1. α-FeP4 in P21/c: DFT-PBE formation energy -0.41 eV/atom
2. Mn3Sn in P63/mmc: BEEF-vdW elastic constant C33 125 GPa, elastic constant C44 49.5 GPa, elastic constant C66 55.2 GPa; vs observed: C33 = 165.3 GPa (hexagonal kagome, antiferromagnetic, single crystal, 300 K, resonant ultrasound spectroscopy), C44 = 52 GPa (hexagonal kagome, antiferromagnetic, single crystal, 300 K, resonant ultrasound spectroscopy), C66 = 50.8 GPa (hexagonal kagome, antiferromagnetic, single crystal, 300 K, resonant ultrasound spectroscopy)
3. α-Na2B4O7 in P-1: PBE+D3 lattice constant a 6.552 Å, lattice constant b 8.619 Å, lattice constant c 10.498 Å, cell angle α 93.20 degrees, cell angle β 94.79 degrees, cell angle γ 90.65 degrees
4. InBr3 in C2/m: DFT (LDA) lattice constant a 6.632 Å, lattice constant b 11.474 Å, lattice constant c 6.493 Å, cell angle β 109.26 degrees; vs observed: a = 6.646, b = 11.641, c = 6.633 Å (diffraction, on the paper's own axes)
5. phase II CsNO3: PBE0 calculated band gap 6.34 eV
6. 2-MnP4, on the r2SCAN structure: HISS calculated least direct gap 2.24 eV; vs observed: MnP4 (monoclinic 8-layer (8L), C2/c): band gap = 0.28 eV (single crystal, thermal gap, twice the resistivity activation energy, resistivity vs temperature)
7. MgCaSiO4 olivine: DFT-PBEsol elastic constant C33 222 GPa, elastic constant C44 60.7 GPa, elastic constant C66 49.2 GPa
8. cubic spinel Ga2ZnO4, on the r2SCAN+D4 structure: DFT (r2SCAN) electronic permittivity 3.83; vs observed: electronic permittivity = 3.78 (single crystal, infrared ellipsometry)
9. CdCl2 in R-3m: r²SCAN+rVV10 lattice constant a 3.833 Å, lattice constant c 17.451 Å; vs observed: a = 3.85, c = 17.46 Å (CdCl2 type)
10. AlB2-type TaB2 in P6/mmm: DFT (r2SCAN) cohesive energy 7.42 eV per atom; vs observed: cohesive energy = 502.9 kcal/mol, or 7.269 eV per atom (derived from formation enthalpy at 298 K)
11. Ti3GeC2 in P6_3/mmc: r²SCAN+rVV10 net magnetic moment 0.00 μB/atom
12. AlB2-type VB2 in P6/mmm: r²SCAN+D4 bulk modulus 303 GPa; vs observed: bulk modulus = 322 GPa
13. delta-SnAu: MS2 formation energy -0.20 eV/atom; vs observed: formation enthalpy = -30.5 kJ/mol (at 273 K, by metal solution calorimetry)
14. beta-MoMgO4: vdW-DF3-opt2 volume 13.5 Å³/atom; vs observed: volume = 13.23 Å³/atom (293 K, diffraction)
15. rhombohedral B4C, on the r2SCAN structure: G0W0 from r²SCAN calculated least direct gap 2.70 eV; vs observed: band gap = 2.1 eV (rhombohedral, 298 K, listed as direct)
16. CrOCl in Pmmn: LAK, Reuss's bound, as under hydrostatic pressure bulk modulus 48 GPa; vs observed: bulk modulus = 29 GPa (orthorhombic FeOCl-type layered ambient phase, single crystal, single-crystal x-ray diffraction in diamond anvil cell)